Task: estimate the DFT (LDA) result for HgAuPd2 (Fm-3m, no. 225).
Answer: formation energy from the elements -0.2 eV/atom

Task: estimate the PET-OMAD-S (machine-learned potential) result for SnSi3CGe3 (Pmm2, no. 25).
Answer: formation energy from the elements 0.2 eV/atom

Task: estimate the PET-OMAD-S (machine-learned potential) result for Mg2ZnPb2 (P2/c) (remark: doubtful: it relaxed to a cell whose proportions differ from the given one's by over 8%).
Answer: formation energy from the elements 0.1 eV/atom

Task: estimate the PW91 result for Hf3Si3N8 (Imm2, no. 44) (remark: doubtful: it includes the strain energy of another functional's geometry).
Answer: formation energy from the elements -1.3 eV/atom

Q: What does DFT-PBE give for CrSc2SiN4 (P-6m2, no. 187)?
A: The formation energy from the elements is -0.8 eV/atom.

Q: What does r2SCAN+rVV10 give for Mn2PCl (Cm) (remark: doubtful: it includes the strain energy of another functional's geometry)?
A: The formation energy from the elements is -0.3 eV/atom.

In the lab, CuSbSe2 (Pnma) shows a formation enthalpy of -98.49 kJ/mol (powder, 298 K, EMF).
Task: estimate the SevenNet-0 (machine-learned potential) result for copper antimony diselenide (R-3m, no. 166).
Answer: formation energy from the elements -0.1 eV/atom

Q: What does RPBE+D3 give for GaInSb2 (P3m1, no. 156)?
A: The formation energy from the elements is -0.1 eV/atom.